Computed values

We ran r2SCAN meta-GGA on OsMg₂H₆ (#164) and found that its cell volume per atom is 10.6 Å^3/atom.
When CaB₆ (#221) is calculated with r2SCAN meta-GGA, the cell volume per atom is 10.1 Å^3/atom. In experiments on it, the volume is 10.21 Å³/atom (diffraction).
We ran r2SCAN meta-GGA on PtLi₂H₂ (#139) and found that its cell volume per atom is 9.8 Å^3/atom.
We ran r2SCAN meta-GGA on HfW3N (P4/nmm) and found that its cell volume per atom is 14.3 Å^3/atom.
When LiLaAu2 (Fm-3m) is calculated with GGA-PBE, the cell volume per atom is 23.1 Å^3/atom.
We ran r2SCAN meta-GGA on Zn₂PdNb (#225) and found that its cell volume per atom is 14.9 Å^3/atom.
When BiLaLiSb (#63) is calculated with r2SCAN+rVV10, the cell volume per atom is 27.6 Å^3/atom.
When BaNiO3-type ZrBaSe₃ is calculated with r2SCAN meta-GGA, the cell volume per atom is 29.0 Å^3/atom.
We ran r2SCAN meta-GGA on PdAu2Hg (P4/mmm) and found that its cell volume per atom is 17.5 Å^3/atom.
When BiF₅ (#87) is calculated with r2SCAN+rVV10, the cell volume per atom is 14.1 Å^3/atom. Experiment gives it a volume of 15.26 Å³/atom (diffraction).
We ran r2SCAN meta-GGA on PtLaSi₃ (#107) and found that its cell volume per atom is 18.4 Å^3/atom.
When Ba₂H₃Cl (#164) is calculated with r2SCAN+rVV10, the cell volume per atom is 20.2 Å^3/atom.
When monoclinic WO₃ (#14) is calculated with r2SCAN meta-GGA, the cell volume per atom is 13.4 Å^3/atom. When it is measured, the volume is 13.24 Å³/atom (diffraction).
When Bi₃NiNb₂Zr₃ (#193) is calculated with r2SCAN meta-GGA, the cell volume per atom is 20.7 Å^3/atom.
When Tl₃Sc₅ (#193) is calculated with r2SCAN meta-GGA, the cell volume per atom is 23.9 Å^3/atom.
We ran HSE06 hybrid DFT on GaSr₂GeN (#11) and found that its cell volume per atom is 23.4 Å^3/atom.
When SnTiRh₂ (#225) is calculated with r2SCAN meta-GGA, the cell volume per atom is 15.7 Å^3/atom.
We ran r2SCAN meta-GGA on Th2In (P63/mmc) and found that its cell volume per atom is 30.4 Å^3/atom.
When PbPd₂Ac (#225) is calculated with r2SCAN meta-GGA, the cell volume per atom is 23.7 Å^3/atom.
When InScRb₂O₄ (#10) is calculated with r2SCAN meta-GGA, the cell volume per atom is 15.1 Å^3/atom.
We ran r2SCAN+rVV10 on Ga₂Ba₃Se₆ (#15) and found that its cell volume per atom is 30.0 Å^3/atom.
When CaSiB₅ (#99) is calculated with r2SCAN meta-GGA, the cell volume per atom is 12.0 Å^3/atom.
We ran r2SCAN meta-GGA on CuRuLa₂I (#160) and found that its cell volume per atom is 27.9 Å^3/atom.
We ran r2SCAN+rVV10 on Li2Si6O13 (Cc) and found that its cell volume per atom is 13.5 Å^3/atom.